{"formula": "(111)-oriented Cu3Au-type TiZn3 surface", "case": "8.9 Å thick film", "xc": "optB86b-vdW", "density of states within about 0.2 eV of the Fermi level [states/eV per atom]": 0.875}
{"formula": "(0001)-oriented Hf1 Zr3 surface", "sg": "#194", "case": "10.2 Å thick film", "xc": "PBE", "work function [eV]": 4.25}
{"formula": "rhombohedral antimony selenide", "sg": "#166", "case": "2D sheet, 2 ML", "experimental value": "bulk Sb2Se3 (orthorhombic, Pnma): band gap = 1.2 eV", "xc": "LDA", "theoretical band gap [eV]": 0.22}
{"formula": "boron arsenide (BAs)", "case": "neutral arsenic vacancy (V_As) in a sheet, 32-atom supercell", "xc": "r²SCAN", "net spin moment of the cell [μB]": 1}
{"formula": "FeNiB2", "sg": "Pmn21", "xc": "r²SCAN", "remark": "doubtful", "density of states within about 0.2 eV of the Fermi level [states/eV per atom]": 0.261}
{"formula": "(010)-oriented C1 Ge7 surface", "sg": "#8", "case": "3.8 Å thick film", "xc": "PBE+D3", "electron affinity [eV]": 4.33}
{"formula": "CdI2-type tin diselenide", "case": "2D sheet, 3 ML", "xc": "LDA", "ionization energy [eV]": 6.12}
{"formula": "Mo4 S3 Te5", "sg": "#6", "xc": "rev-vdW-DF2", "lattice constant a [Å]": 5.854, "lattice constant b [Å]": 3.394, "lattice constant c [Å]": 13.75}
{"formula": "C1 N2 Nb2 W1", "sg": "#156", "xc": "r²SCAN", "density of states within about 0.4 eV of the Fermi level [states/eV per atom]": 0.143}
{"formula": "W2SSe3", "sg": "P2/m", "xc": "PBE+D3(BJ)", "volume [Å³/atom]": 19.2}
{"formula": "Bi4 Sb2 Te9", "sg": "#12", "xc": "LDA", "theoretical smallest direct gap [eV]": 0.290}
{"formula": "B1 In1 N2", "sg": "#156", "xc": "TPSS", "hole mass (harmonic mean over directions) [m_e]": 0.296}
{"formula": "Cd3 S1 Se2", "sg": "#164", "case": "antimony dopant on a sulfur site (Sb_S), 1 in every 4 substituted", "xc": "r²SCAN", "remark": "doubtful: the average over energy may be far from the value at the Fermi level itself, and can even change the other way", "density of states within about 0.4 eV of the Fermi level [states/eV per atom]": 0.240}
{"formula": "Al3 Cu1", "sg": "#12", "case": "boron dopant on an aluminum site (B_Al) (next to 9 Al and 3 Cu), 1 in every 27 substituted", "xc": "PBEsol", "density of states within about 0.4 eV of the Fermi level [states/eV per atom]": 0.361}
{"formula": "tantalum disilicide (TaSi2)", "sg": "#139", "case": "(001) surface plane, 4.1 Å thick film", "xc": "RPBE", "surface energy [J/m2]": 1.82}
{"formula": "Mg1 O6 Sn2 Zn1", "sg": "#146", "xc": "PBEsol", "bulk modulus [GPa]": 156}
{"formula": "CdMg4SeTe4", "sg": "R-3m", "xc": "LDA", "density of states within about 0.4 eV of the Fermi level [states/eV per atom]": 0.154}
{"formula": "zinc tin nitride (ZnSnN2)", "sg": "#160", "case": "(11-20) surface plane, 6.8 Å thick film", "xc": "PBE", "ionization energy [eV]": 5.22}
{"formula": "RuTeSe", "sg": "Pmn21", "case": "(010) surface, 12.3 Å film", "xc": "PBE", "work function [eV]": 4.62}
{"formula": "scheelite-type potassium pertechnetate", "sg": "#88", "experimental value": "volume = 16.99 Å³/atom (diffraction)", "xc": "SevenNet-l3i5 (machine-learned potential)", "volume [Å³/atom]": 18.3}
{"formula": "NiFe", "sg": "Fmmm", "experimental value": "Fe0.5Ni0.5 (alloy, Fm-3m): ordered moment = 2.6 μB (for Fe, neutron diffraction and magnetometry)", "xc": "PBE", "density of states within about 0.4 eV of the Fermi level [states/eV per atom]": 0.977, "spin polarisation near the Fermi level [%]": -33.92, "largest spin moment on one atom [μB]": 2.616}
{"formula": "Cd3 Pd1", "sg": "#221", "case": "cobalt dopant on a palladium site (Co_Pd), 1 in every 8 substituted", "xc": "PBEsol", "lattice constant a [Å]": 4.150, "mean distance from the doped site to its 12 nearest neighbours [Å]": 2.902, "change in volume per atom [%]": -0.677}
{"formula": "Hf1 S1 Se1 Si2 Zr1", "sg": "#44", "xc": "PBEsol", "density [g/cm³]": 7.053, "mean distance to the nearest neighbour [Å]": 2.616, "lattice constant a [Å]": 4.987, "lattice constant b [Å]": 4.988, "lattice constant c [Å]": 16.54, "mean distance from Zr to its 9 nearest neighbours [Å]": 2.760}
{"formula": "(11-20)-oriented As2 Ga2 In3 P3 surface", "sg": "#160", "case": "6.1 Å thick film", "xc": "PBEsol", "ionization energy [eV]": 5.17}